| formula | space group | method | average volume per atom [Å³ per atom] | observed |
|---|---|---|---|---|
| CsLi2Cl3 | Cmcm | DFT (PBEsol) | 25.9 | - |
| VMn | Pm-3m | DFT-LDA | 11.1 | volume 12.19 Å³/atom (diffraction) |
| Mg2CdZnO4 | R3m | vdW-DF | 11.2 | - |
| InAuO2 | R-3m | DFT (PBEsol) | 14.7 | - |
| RbSnBr3 | R-3m | SevenNet-0 (machine-learned potential) | 40.2 | - |
| alpha-quartz silica | - | Vashishta (force field) | 12.6 | volume 12.58 Å³/atom (298 K, diffraction) |
| NbTaHf2C4 | P4/mmm | PET-MAD-S 1.6 (machine-learned potential) | 11.7 | - |
| Na2KCsSe2 | P-4m2 | PBEsol+D3 | 34.7 | - |
| SnGeO4 | C2 | SevenNet-0 (machine-learned potential) | 19.4 | - |
| In4ZnMgO8 | F-43m | AM05 | 13.1 | - |
| ordered Sc0.5In0.5N | C2/m | MACE-MPA-0 (machine-learned potential) | 12.2 | - |
| TaNbO5 | Pmc21 | MACE-MPA-0 (machine-learned potential) | 17.6 | - |
| Ga4TeSe2S | P2/m | PBE+D3(BJ) | 25.3 | - |
| AgInTe2 | I-42d | r2SCAN meta-GGA | 34.1 | volume 33.02 Å³/atom (diffraction) |
| PdZn4Ca | Cmmm | PET-OMat-S (machine-learned potential) | 17.8 | - |
| NbTiB2 | Pmn21 | PET-MAD-S 1.6 (machine-learned potential) | 11.1 | - |